Al2GaN3 (Immm) / LAK / calculated bandgap 3.78 eV [observed: Al2GaN3 (alloy, P63mc): band gap 4.87 eV (film, optical transmittance and reflectance)]
W-Pd-Au compound WPd4Au (Pmmm), (110)-oriented surface, film thickness 9.1 Å / MS-PBEl / calculated bandgap 0.00 eV
indium rhodium bromide InRhBr6 (C2) / r²SCAN+rVV10 / calculated bandgap 1.90 eV
caesium uranate(100) slab (I4/mmm), film thickness 10.9 Å / hybrid DFT (HSE06) / calculated bandgap 2.97 eV
Zr3In (P63/mmc), (10-10) surface, 10.8 Å film / hybrid DFT (HSE06) / calculated bandgap 0.00 eV
Pb3Sn2SeTe4 (Imm2), (100) surface, 8.9 Å film / hybrid DFT (HSE06) / calculated bandgap 0.96 eV
francium potassium arsenide FrK2As (Fm-3m) / HISS / calculated bandgap 1.39 eV
Co-Ni-Al compound Co2Ni3Al2 (C2/m), (100)-oriented surface, film thickness 3.7 Å / PBEsol+DMFT / calculated bandgap 0.00 eV